We ran HSE12 on C$_4$H$_{20}$Cl$_6$Ir$_2$O$_6$ (space group #2) and found that its calculated smallest valence-to-conduction band gap at the same k-point is 4.297 eV.

When YNbSe$_4$ (space group #88) is calculated with HSE12s, the calculated smallest valence-to-conduction band gap at the same k-point is 1.113 eV.

When GeAsSe (space group #52) is calculated with r2SCAN+rVV10, the calculated smallest valence-to-conduction band gap at the same k-point is 1.865 eV.

When C$_8$H$_{10}$ClN$_3$O (space group #2) (at 1 GPa) is calculated with HSE06+D3(BJ), the calculated smallest valence-to-conduction band gap at the same k-point is 3.721 eV.

We ran HSE06+D3 on C12Cl8N4S2 (space group C2/m) (at 3 GPa) and found that its calculated smallest valence-to-conduction band gap at the same k-point is 0.968 eV.

When ordered Ti$_{0.75}$Zr$_{0.25}$O$_2$ (space group #111) is calculated with HSE06, the calculated smallest valence-to-conduction band gap at the same k-point is 4.164 eV.

We ran HSE06+D3(BJ) on AsFCl2 (space group No. 8) (at 4 GPa) and found that its calculated smallest valence-to-conduction band gap at the same k-point is 4.081 eV and its harmonic mean of the directional hole effective masses is 1.250 m0.

When PtSeS (space group #6) (Pm order with 50% unlike pairs) is calculated with TM, the calculated smallest valence-to-conduction band gap at the same k-point is 0.850 eV.

When zinc telluride (ZnTe) (space group #186) (+2% biaxial strain in the (0001) plane, other dimensions held) is calculated with HSE06@PBE, the calculated smallest valence-to-conduction band gap at the same k-point is 1.876 eV. In experiments on unstrained ZnTe (cubic, F-43m), the band gap is 2.25 eV (300 K).

We ran r2SCAN-L on BaGe$_7$P$_{10}$ (space group #1) and found that its calculated smallest valence-to-conduction band gap at the same k-point is 1.099 eV.

When NaAg$_2$AlF$_6$ (space group #225) is calculated with LDA, the calculated smallest valence-to-conduction band gap at the same k-point is 2.348 eV.

When Ge$_4$Sn$_2$S$_3$Te$_3$ (space group #156) is calculated with evGW@r2SCAN, the calculated smallest valence-to-conduction band gap at the same k-point is 0.694 eV.

We ran DSH on Na2TlPS4 (space group I-42m) and found that its calculated smallest valence-to-conduction band gap at the same k-point is 4.513 eV.

When C9H14F6N2O4 (space group P21) is calculated with HSE06+D3(BJ), the calculated smallest valence-to-conduction band gap at the same k-point is 6.747 eV.

We ran r2SCAN0 on sodium monoxide (Na$_2$O) (space group #227) (-1% biaxial strain in the (111) plane) and found that its calculated smallest valence-to-conduction band gap at the same k-point is 3.212 eV, its E(ε) − E(0) is 0.571 meV/atom and its average of the two in-plane principal stresses (tension taken as positive) is -0.211 GPa.

We ran GW (G₀W₀@PBEsol) on Rb2CaMgSb2 (space group P-4m2) (+0.5% uniaxial strain along [001]) and found that its calculated smallest valence-to-conduction band gap at the same k-point is 1.855 eV.

We ran HSE06+D3 on C$_{34}$H$_{16}$ (space group #14) and found that its calculated smallest valence-to-conduction band gap at the same k-point is 2.043 eV.

When potassium tantalum oxide (KTaO$_3$) (space group #148) is calculated with DD-r2SCANH, the calculated smallest valence-to-conduction band gap at the same k-point is 7.625 eV. In the lab, KTaO3 (Pm-3m) shows a smallest direct gap of 4.15 eV (295 K, spectroscopic ellipsometry).

When Cs3ReO4 (space group I-42m) is calculated with PBEsol+U, the calculated smallest valence-to-conduction band gap at the same k-point is 1.869 eV.

We ran HSE06+D3 on Ga$_7$AlTeSe$_7$ (space group #156) (-1% uniaxial strain along [1-100]) and found that its calculated smallest valence-to-conduction band gap at the same k-point is 1.499 eV, its E(ε) − E(0) is 0.364 meV/atom and its uniaxial stress (tension positive) is -0.963 GPa.

We ran HSE06 on Sr$_5$N$_2$Se$_2$ (space group #12) (-1.5% biaxial strain in the (001) plane) and found that its calculated smallest valence-to-conduction band gap at the same k-point is 1.719 eV, its harmonic mean of the directional hole effective masses is 1.703 m0, its E(ε) − E(0) is 3.952 meV/atom and its average of the two in-plane principal stresses (tension taken as positive) is -1.581 GPa.

We ran N12 on CuHg2InS4 (space group Cm) (-3.6% biaxial strain in the (100) plane, other dimensions held) (remark: doubtful: the gap is so narrow that the bands may be crossed or inverted) and found that its calculated smallest valence-to-conduction band gap at the same k-point is 0.069 eV.

We ran r2SCAN on BAl3P2As2 (space group Cmm2) and found that its calculated smallest valence-to-conduction band gap at the same k-point is 1.177 eV.

When Zr$_2$S$_2$SeTe (space group #6) is calculated with HSE06, the calculated smallest valence-to-conduction band gap at the same k-point is 0.812 eV and the harmonic mean of the directional hole effective masses is 0.407 m0.

When KZnCoH$_6$ (space group #149) (on the lattice of RbZnCoH6) is calculated with HSE06, the calculated smallest valence-to-conduction band gap at the same k-point is 3.780 eV.

We ran HSE06 on monoclinic yttrium orthoniobate (-2.25% biaxial strain in the (010) plane, other dimensions held) and found that its calculated smallest valence-to-conduction band gap at the same k-point is 5.473 eV, its E(ε) − E(0) is 17.83 meV/atom and its average of the two in-plane principal stresses (tension taken as positive) is -10.52 GPa. Measurements on unstrained YNbO4 (C2/c) find an optical gap of 4.4 eV (luminescence excitation spectrum).

We ran PBEsol on trilithium tantalate (Li$_3$TaO$_4$) (space group #31) (at 7.5 GPa) and found that its calculated smallest valence-to-conduction band gap at the same k-point is 3.985 eV. As measured, Li3TaO4 (alloy, Fm-3m) at ambient pressure has a smallest direct gap of 4.95 eV (diffuse reflectance).

We ran B1WC on elemental sulfur (S) (space group #14) (at 8 GPa) and found that its calculated smallest valence-to-conduction band gap at the same k-point is 2.895 eV.

When H$_4$Hg$_2$N$_2$BrCl (space group #25) (-2.4% biaxial strain in the (001) plane) is calculated with HSE06, the calculated smallest valence-to-conduction band gap at the same k-point is 3.742 eV, the harmonic mean of the directional hole effective masses is 0.804 m0, the E(ε) − E(0) is 3.140 meV/atom and the average of the two in-plane principal stresses (tension taken as positive) is -1.189 GPa.

We ran GW (G₀W₀@PBEsol) on As$_7$PS$_{12}$ (space group #6) (on the lattice of Sb7PS12) and found that its calculated smallest valence-to-conduction band gap at the same k-point is 1.315 eV.

When Pb$_6$CdSnSe$_8$ (space group #10) (-1.5% uniaxial strain along [100]) is calculated with HSE06, the calculated smallest valence-to-conduction band gap at the same k-point is 0.450 eV, the E(ε) − E(0) is 1.152 meV/atom and the uniaxial stress (tension positive) is -0.838 GPa.

We ran mBEEF on BeCN$_2$ (space group #122) and found that its calculated smallest valence-to-conduction band gap at the same k-point is 5.247 eV.